Simulation summary

## Zn$_{2}$MgO$_{3}$ (P3m1)
HSE06 hybrid DFT results
calculated minimum direct energy gap: 3.042 eV
expt.: Zn2MgO3 (alloy, P63mc): band gap = 3.99 eV (film, optical transmission)

## ilmenite-type NaNbO3 (R-3)
HSE06@PBE results
calculated minimum direct energy gap: 6.054 eV
expt.: NaNbO3 (Pbcm): smallest direct gap = 4.45 eV (295 K, spectroscopic ellipsometry)

## wurtzite CdSe, +1.5% (0001) biaxial strain, out-of-plane dimension fixed
HSE06 hybrid DFT results
calculated minimum direct energy gap: 1.570 eV
expt.: unstrained CdSe (α, P63mc): band gap = 1.74 eV (298 K)

## AlGa$_{2}$InO$_{6}$ (Cm), -1.6% (001) biaxial strain
DFT (PBE) results
calculated minimum direct energy gap: 1.872 eV

## B$_{6}$P (R-3m), +1% [0001] uniaxial strain, lateral dimensions fixed
DFT (PBEsol) results
calculated minimum direct energy gap: 2.435 eV

## PbCdSSe (P3m1)
HSEsol results
calculated minimum direct energy gap: 2.317 eV

## GeSi$_{2}$O$_{6}$ (C222)
DFT (PBE) results
calculated minimum direct energy gap: 4.573 eV

## GaIn$_{4}$P$_{5}$ (Imm2), uniaxial [001] strain of +3%
DFT (PBE) results
calculated minimum direct energy gap: 0.339 eV
expt.: unstrained Ga0.2In0.8P (alloy, F-43m): band gap = 1.54 eV (single crystal, 300 K, direct, absorption)

## Bi2InGaO6 (P-6m2), at 6 GPa
DFT (PBEsol) results
calculated minimum direct energy gap: 1.947 eV

## BaC$_{2}$ (C2/c)
GW (G0W0 from PBE) results
calculated minimum direct energy gap: 4.010 eV

## Ti$_{3}$ZrN$_{4}$Cl$_{4}$ (Cmm2)
r2SCAN meta-GGA results
calculated minimum direct energy gap: 1.198 eV

## ZrHfO$_{4}$ (P-4m2), -1.6% (110) biaxial strain
GW (G0W0 from PBE) results
calculated minimum direct energy gap: 5.880 eV

## Cd$_{2}$SiO$_{4}$ (I4/mmm)
GW (G0W0 from PBE) results
calculated minimum direct energy gap: 2.931 eV

## ZrHf$_{3}$S$_{8}$ (P-3m1)
HSE06 hybrid DFT results
calculated minimum direct energy gap: 2.315 eV

## AlSrSiH (P3m1)
HSEsol results
calculated minimum direct energy gap: 1.700 eV

## TiO2-II (Pbcn)
GW (G0W0 from PBE) results
calculated minimum direct energy gap: 4.188 eV
expt.: TiO2 (anatase, I41/amd): smallest direct gap = 3.98 eV (experiment quoted from earlier work)

## wurtzite GaN (P63mc)
HSE06 hybrid DFT results
calculated minimum direct energy gap: 2.762 eV
expt.: band gap = 3.4 eV (hexagonal)

## Bi$_{3}$SbS$_{6}$, two-dimensional structure
PBE0@PBE results
calculated minimum direct energy gap: 2.336 eV

## MoWSTe$_{3}$ (P3m1), -1.2% (0001) biaxial strain
HSE06 hybrid DFT results
calculated minimum direct energy gap: 0.922 eV

## MgSnSSe (R3m)
HSE06@PBE results
calculated minimum direct energy gap: 1.107 eV

## GaInSc$_{2}$O$_{6}$ (R3), -3% [0001] uniaxial strain, lateral dimensions fixed
r2SCAN meta-GGA results
calculated minimum direct energy gap: 4.073 eV

## Al$_{2}$InAs$_{2}$Sb (Imm2), uniaxial [010] strain of +1.6%
PBE+D3(BJ) results
calculated minimum direct energy gap: 0.579 eV

## SI2 (P42/mnm), on the lattice of SeI2
PBE0 results
calculated minimum direct energy gap: 2.365 eV

## CaBaF$_{2}$Cl$_{2}$ (R-3m)
DFT (PBE) results
calculated minimum direct energy gap: 3.224 eV

## ZnMg$_{2}$O$_{3}$ (P3m1), -0.8% (0001) biaxial strain
r2SCAN meta-GGA results
calculated minimum direct energy gap: 2.539 eV

## rhombohedral BaTiO3 (R3m), -1% uniaxial strain along [0001]
HSE06 hybrid DFT results
calculated minimum direct energy gap: 4.383 eV
expt.: unstrained BaTiO3 (P4mm): smallest direct gap = 3.05 eV (298 K, optical absorption)

## Ca$_{2}$SrF$_{6}$ (P-3m1)
DFT (PBE) results
calculated minimum direct energy gap: 7.007 eV

## In$_{3}$GaZn$_{2}$O$_{8}$ (R-3m)
HSEsol results
calculated minimum direct energy gap: 3.015 eV

## Zr$_{2}$SrBaO$_{6}$ (P4/mmm), uniaxial [100] strain of +1.6%
HSE06@PBE results
calculated minimum direct energy gap: 5.395 eV

## Ga4PAs3 (Amm2), +3% biaxial strain in the (001) plane
GW (G0W0 from PBE) results
calculated minimum direct energy gap: 1.017 eV
expt.: Ga4PAs3 (alloy, F-43m): band gap = 1.72 eV (film, photoluminescence)

## Ca2SeSO6 (Pmn21), +2.4% biaxial strain in the (001) plane
HSE06@PBE results
calculated minimum direct energy gap: 5.904 eV

## GaIn$_{5}$Se$_{6}$, two-dimensional structure, ε$_{biax}$ = +0.75% in plane
PBE0@PBE results
calculated minimum direct energy gap: 2.795 eV